Sc₂BN₃ (C2/m, no. 12); HSE06 hybrid DFT; computed band gap 0.00 eV
GaNbO4 (I-4m2), on the lattice of AlNbO4; HSE06 hybrid DFT; computed band gap 3.23 eV
Zr₄TaAl (Amm2, no. 38); AM05; computed band gap 0.00 eV
ordered Ga₀.₄Al₀.₆N (I4/mmm, no. 139), at 2 GPa; WC; computed band gap 2.00 eV; vs expt.: Ga0.4Al0.6N (alloy, wurtzite, P63mc): band gap 4.72 eV (film, 295 K, optical transmission)
ordered CaCdSi₀.₂₅Ge₀.₇₅ (I4mm, no. 107); HSE06 hybrid DFT; computed band gap 0.00 eV
In₂SbBi (I4̄2d, no. 122); revPBE0 (remark: doubtful: the k-mesh, or the interpolation on it, may be too coarse); computed band gap 0.46 eV
BN (Fmm2); PBE0; computed band gap 5.41 eV; vs expt.: BN (hexagonal (α-BN), P63/mmc): band gap 6.0 eV (approximate)
HfS₂ (R3̄m, no. 166); HSE06+D3; computed band gap 1.86 eV; vs expt.: HfS2 (P-3m1): band gap 1.9 eV
CuTi₂As₃ (P4̄m2, no. 115), on the lattice of CuHf2As3; r2SCAN+SOC; computed band gap 0.00 eV
MgTiNi₄ (F4̄3m, no. 216); HSE06 hybrid DFT; computed band gap 0.00 eV
Be₂Cd₃Te₅ (I4̄m2, no. 119); PBEsol+U; computed band gap 1.22 eV
SbSeCl (R3m, no. 160); vdW-DF; computed band gap 1.11 eV
Ni₂Co₃ (I4/mmm, no. 139); HSE12; computed band gap 0.00 eV
SrLaGa₄ (I4̄m2, no. 119), on the lattice of SrLaSi4; HSE06 hybrid DFT; computed band gap 0.00 eV
SrPb2O2I2 (C2/m), +2% biaxial strain in the (001) plane; r2SCAN+rVV10; computed band gap 2.75 eV
Sr2SCl2 (R-3m), on the lattice of Sr2SBr2; vdW-DF3-opt2; computed band gap 3.79 eV
Mg₂PdAg (P4/mmm, no. 123); DFT (PBEsol); computed band gap 0.00 eV
Ni2AgAl3 (P2/m); r2SCAN meta-GGA; computed band gap 0.00 eV
TiTaP (Pmmn, no. 59), on the lattice of TiVP; HSE06 hybrid DFT; computed band gap 0.00 eV
RbBiCl₃F (Cm, no. 8); WC; computed band gap 3.25 eV
Ta₂O₅ (C2/m, no. 12), at 3 GPa; B1WC; computed band gap 3.41 eV; vs expt.: Ta2O5 (phase not stated): band gap 4.0 eV (n-type)
ordered ZnSn₀.₅Ge₀.₅P₂ (I4̄, no. 82), +3.6% shear strain between [100] and [001]; r2SCAN+D3(BJ); computed band gap 1.20 eV
InAl2NAs2 (P3m1), +1.5% biaxial strain in the (0001) plane; SCAN0; computed band gap 1.01 eV
ZnAl2SiP4 (I-42m); B3LYP+SOC; computed band gap 2.86 eV
CsAg₂RhF₆ (R3̄, no. 148), -0.8% uniaxial strain along [11-20]; r2SCAN+rVV10+SOC; computed band gap 2.14 eV
Y₂MnRu₃Si₄ (C222, no. 21); HISS; computed band gap 0.00 eV
RhPt₅ (Cmmm, no. 65), +3% biaxial strain in the (010) plane; DFT-LDA; computed band gap 0.00 eV
AlB₂N₃ (P3m1, no. 156), at 1.5 GPa; HSE06 hybrid DFT; computed band gap 4.48 eV
geikielite (MgTiO₃) (R3̄, no. 148); HSE06 hybrid DFT; computed band gap 5.37 eV; vs expt.: band gap 3.7 eV (298 K)
Co₂NiRu₅ (I4/mmm, no. 139); r2SCAN meta-GGA; computed band gap 0.00 eV
ZrMo5 (Cmmm); HISS; computed band gap 0.00 eV
Mg₂Pb₂SnS₅ (R3m, no. 160), -2.4% uniaxial strain along [0001]; optB86b-vdW; computed band gap 0.51 eV